Computed values

Q: What does PBE give for GaAlBN3 (space group P3m1) (at 4 GPa)?
A: The calculated band-gap energy is 3.0 eV.

Task: estimate the RPBE+D3(BJ) result for ordered Ge0.25Si0.75C (space group P3m1).
Answer: calculated band-gap energy 1.4 eV

Task: estimate the PBE result for TiPt3SSe7 (space group Pm).
Answer: calculated band-gap energy 0.0 eV

Task: estimate the LAK result for titania-II.
Answer: calculated band-gap energy 3.1 eV
Experiment gives TiO2 (Pbcn) an optical gap of 3.18 eV (nanostructure, roughly, taken as an indirect gap, at an unstated temperature, by EELS and diffuse reflectance, on a nanocrystalline powder).

Q: What does HSE06 give for ordered InP0.5As0.5 (space group P-4m2) ((001) biaxial strain, ε = -1.2%)?
A: The calculated band-gap energy is 0.9 eV.

Q: What does HSE03 give for BiGe2SbTe5 (space group P3m1)?
A: The calculated band-gap energy is 0.7 eV.

Task: estimate the optB88-vdW result for HfZrTiN3 (space group P3m1) (+2.4% biaxial strain in the (0001) plane, other dimensions held).
Answer: calculated band-gap energy 0.0 eV

Q: What does HSE06 give for 2H-cadmium(II) iodide?
A: The calculated band-gap energy is 3.2 eV.
Experimentally, CdI2 (P-3m1) has a band gap of 3.48 eV (an indirect gap, at 77 K, by optical absorption, on a single crystal).

Q: What does MS2 give for a sheet of MnSSe (remark: doubtful: the gap is so narrow that the bands may be crossed or inverted)?
A: The calculated band-gap energy is 0.1 eV.

Q: What does r²SCAN give for GeTa2C2Sn (space group P3m1) ((0001) biaxial strain, ε = +1%)?
A: The calculated band-gap energy is 0.0 eV.

Task: estimate the r²SCAN result for MgHgO2 (space group P3m1) (remark: doubtful: so small a gap may close between the k-points).
Answer: calculated band-gap energy 0.1 eV

Task: estimate the PW91 result for CsCl-type FeTi (at 2 gigapascals).
Answer: calculated band-gap energy 0.0 eV
In the lab, FeTi (CsCl type, Pm-3m) at ambient pressure shows a band gap of 0 eV (a metal, no gap).

Q: What does HSE06 give for HfSn3O8 (space group R-3m)?
A: The calculated band-gap energy is 2.5 eV.

Task: estimate the HSE06@PBE result for α-germanium monotelluride (space group R3m) (-1.5% equibiaxial strain in (11-20), other strain components zero).
Answer: calculated band-gap energy 0.4 eV
Measurements on unstrained GeTe (R3m) find an optical gap of 0.5 eV.

Q: What does HSEsol give for Al2Sc3YN6 (space group C2) ((001) biaxial strain, ε = -2%)?
A: The calculated band-gap energy is 1.5 eV.

Task: estimate the PBE result for Sn3In3ZrBa (space group P4mm) (with the lattice vectors of CaZrIn3Sn3).
Answer: calculated band-gap energy 0.0 eV